HSE06@PBE run on ordered InSe0.5S0.5, two-dimensional crystal, in-plane εxx = εyy = +2.4% (remark: doubtful) finished: CBM depth below vacuum = 4.66 eV
revPBE run on AuCd (P-6m2) finished: C33 = 157.2 GPa, C44 = 36.72 GPa, νH = 0.384, longitudinal wave velocity of the polycrystalline aggregate = 2.966 km/s, polycrystalline shear wave velocity = 1.285 km/s, Debye characteristic temperature from elastic data = 159.2 K
r²SCAN0 run on ordered CsTlBr1.5Cl1.5 (No. 42), +1.6% uniaxial deformation along [010], cell otherwise fixed finished: calculated band gap Eg = 2.26 eV
PET-OMat-S (machine-learned potential) run on Heusler FeCo2In (Fm-3m), +1% uniaxial strain along [111] finished: volume per atom = 13.4 Å^3/atom [experiment: unstrained FeCo2In (Fm-3m): volume 11.67 Å³/atom (diffraction)]
PBEsol run on InMn2B2 (No. 65), +3.6% shear deformation between [001] and [100] finished: density of states N(E) averaged over approximately EF ± 0.2 eV = 0.725 states/eV per atom, strain energy = 5.263 meV per atom, τ = 4.623 GPa
PBE run on Co2FeWP2 (No. 26), biaxially strained by -3% in the (001) plane finished: lattice parameter along the a axis = 3.490 Å, length of lattice vector b = 6.463 Å, c-axis lattice parameter = 6.030 Å, crystal density = 10.24 g cm⁻³, average nearest-neighbor distance = 2.215 Å, min. Co–1NN distance = 2.115 Å
MACE-MPA-0 (machine-learned potential) run on ordered Sn0.5Ge0.5Se, two-dimensional crystal, -1% uniaxial strain along the shortest lattice vector finished: strain energy = 0.240 meV per atom, σ2D (uniaxial, tensile positive) = -0.169 N/m
rev-vdW-DF2 run on MnCl2 (No. 12), biaxially strained by -2% in the (001) plane finished: highest spin moment of any atom = 4.386 Bohr magnetons, strain energy = 4.820 meV per atom, mean in-plane stress σ∥ (positive = tensile) = -1.579 GPa
PET-MAD-S 1.6+D3(BJ) (machine-learned potential) run on InCuS2 (No. 160) finished: volume per atom = 19.2 Å^3/atom [experiment: InCuS2 (I-42d): volume 21.22 Å³/atom (diffraction)]
PBE run on NbSiO4 (No. 65) finished: formation energy from the elements = -2.52 eV atom⁻¹
RPBE+SOC run on rock-salt TiC (No. 225) finished: volume per atom = 10.4 Å^3/atom [experiment: volume 10.13 Å³/atom (diffraction)]
PBE run on Rh2CuSe4 (No. 227) (remark: doubtful: the average over energy may be far from the value at the Fermi level itself, and can even change the other way) finished: density of states N(E) averaged over approximately EF ± 0.4 eV = 0.444 states/eV per atom